Within the study of adsorption in BEEF-vdW (on RPBE's structures), a (11-20) slab of Sc4Pd3In (R-3m) is found to have a BEEF-vdW ensemble uncertainty in the H adsorption energy of 0.11 eV, a BEEF-vdW ensemble uncertainty in the O adsorption energy of 0.35 eV and a BEEF-vdW ensemble uncertainty in the adsorption energy difference between H and O of 0.25 eV. LaIr2GaSi (P4/nmm) was studied in r2SCAN, where its V/N equals 18.1 Å³/atom. Ba3TaNbO7 (I4mm) was studied in HSE06, where its theoretical VBM–CBM gap equals 0.00 eV. He_i in L12 ScGa3 (Pm-3m) was studied in r2SCAN (remark: in a cell of 16 atoms, sensitive to the k-mesh), where its E_bind (single He interstitial) equals -2.45 eV. A (10-12) slab of Ba2Ga3Ge (P-6m2) was studied in r2SCAN+rVV10, where its surface energy equals 0.71 J/m². A (01-11) slab of Ga2Se3 (P-3m1) was studied in r2SCAN+rVV10 (remark: perhaps lowered by a distortion), where its surface energy equals 0.16 J/m². Neutral V_Tb in Tb2Ir2Ge (C2/c) (Tb-rich regime) was studied in r2SCAN, where its energy of formation equals 3.07 eV. Ba2W2N5 (P2_1/c) was studied in r2SCAN, where its K0 equals 66 GPa. TlSe-type TlInS2 (I4/mcm) was studied in r2SCAN, where its V/N equals 26.1 Å³/atom. In the lab, TlInS2 (P63/mmc) shows a volume of 23.63 Å³/atom (diffraction). Within r2SCAN+U, Mn5Si3O12 (I4_1/a) is found to have a density of 4.41 g cm⁻³ and an energy above the convex hull of competing phases of 40 meV/atom. ScMgNi2Ge2 (P21/m) (no spin) was studied in r2SCAN, where its formation enthalpy equals -0.61 eV per atom. Neutral V_N in filled β-Mn-type Mo3Pt2N (N-rich regime) was studied in r2SCAN, where its energy of formation equals 2.64 eV.